Crystal	Symmetry	measured	Functional	Bulk modulus [GPa]
NiO₈P₂V	P2₁/m, no. 11	-	r²SCAN+U	73
Y3Ag3TiSe8	R-3m	-	r²SCAN+rVV10	59
Ac₂BaBeS₅	I4/mcm, no. 140	-	DFT (r2SCAN)	64
Fe₇Si₆Zr₄	Im3̄m, no. 229	-	DFT (r2SCAN)	141
AlBa₂Sn₃	Cm, no. 8	-	DFT (r2SCAN)	37
Ru5RhGa6	Immm	-	DFT (r2SCAN)	224
CuGa₂Hf	P4/mmm, no. 123	-	DFT (r2SCAN)	128
Pt₁₂Sc₃Ti	P4/mmm, no. 123	-	DFT (r2SCAN)	228
AlIrTh	P6̄2m, no. 189	-	DFT (r2SCAN)	138
Na₂CaP₂O₇ (sodium calcium pyrophosphate)	P1̄, no. 2	-	DFT (r2SCAN)	50
CuZn₇	P6̄m2, no. 187	-	DFT (r2SCAN)	106
Al₂Ba₃S₆	C2/c, no. 15	-	r²SCAN+rVV10	40
ErCrO₃ (erbium chromite)	Pnma, no. 62	-	r²SCAN+U	214
Bi2ScInO6	R3	-	DFT (r2SCAN)	87
Ba₃NaO₂₀Si₆Y₃	Ama2, no. 40	-	DFT (r2SCAN)	95
Bi₂S₄Sr	Cmcm, no. 63	-	r²SCAN+rVV10	63
GeLa₂Si	C2/m, no. 12	-	DFT (r2SCAN)	66
Cs₂Li₂Se₄Ti	C222, no. 21	-	r²SCAN+rVV10	20
Al₂Ba₂Mg₁₅	R3̄m, no. 166	-	DFT (r2SCAN)	35
Ag₃Pd	Pm3̄m, no. 221	-	DFT (r2SCAN)	121
GaSe	C2/m	GaSe (P-6m2): bulk modulus = 28.6 GPa (the Reuss average, which is a lower bound, from measured elastic constants)	r²SCAN+rVV10	28
Ca₂O₃Zn	Immm, no. 71	-	DFT (r2SCAN)	132
GeIn₂Te	I4̄2d, no. 122	-	r²SCAN+rVV10	45
Al₂MnPd₈	C2/m, no. 12	-	DFT (r2SCAN)	165